First-principles data

TlAs, (110) film, about 9 Å thick, with P for the outermost As
functional: PBE+D3(BJ)
IP: 4.9 eV

InS in C2/m, No. 12, neutral indium vacancy defect (Vac_In), +1% biaxial strain in the (001) plane, 36-atom supercell
functional: PBE+D3(BJ)
theoretical largest gap near E_F: 0.603 eV
theoretical E_LUMO − E_HOMO: 0.000 eV
measured: undoped InS (orthorhombic, Pnnm): band gap 1.9 eV

AlGaAs2 in Cm
functional: HSE06@PBE
theoretical band gap: 1.7 eV

InGaSSe in R3m
functional: MACE-MPA-0+D3(BJ) (machine-learned potential)
bulk modulus: 33 GPa

PdTaNbSe6 in Cm, No. 8, nanosheet, 1-layer slab
functional: r2SCAN meta-GGA
theoretical band gap: 0.0 eV

InGaS3 in R32, No. 155
functional: DFT (PBE)
theoretical largest gap near E_F: 0.395 eV
theoretical E_LUMO − E_HOMO: 0.395 eV
measured: InGaS3 (P61): band gap 2.73 eV (imaging spectroscopic ellipsometry)

NbSn2S6 in P-3m1, No. 164
functional: vdW-DF-cx
electronic DOS in a window of about ±0.4 eV centered on the Fermi energy: 0.240 states/eV per atom

zinc blende GaSb, (110) slab, 4.3 Å thick layer
functional: DFT (PBEsol)
average nearest-neighbor distance: 2.607 Å
vertical distance between the film's topmost and bottommost nuclei: 2.755 Å
minimum interatomic distance: 2.607 Å

InAl4As4Sb in Imm2, Si substituting for Al (site 2 of 4), 1 in 12
functional: DFT (PBE)
remark: doubtful: it includes the strain energy of another functional's geometry
substitutional energy: 1.6 eV

Ni4CuAgTe8 in F-43m, No. 216
functional: MACE-MPA-0 (machine-learned potential)
formation energy per atom: -0.2 eV atom⁻¹

HfSi2N4 in R3m
functional: DFT (PBEsol)
a-axis lattice constant: 5.740 Å
length of lattice vector c: 14.95 Å
crystal density: 6.787 g/cc
average nearest-neighbor distance: 1.865 Å
average distance from Hf to its 4 nearest neighbors: 2.071 Å

WSTe in P-6m2, N substituting for S, 1 in 8
functional: rev-vdW-DF2
substitutional energy: 1.7 eV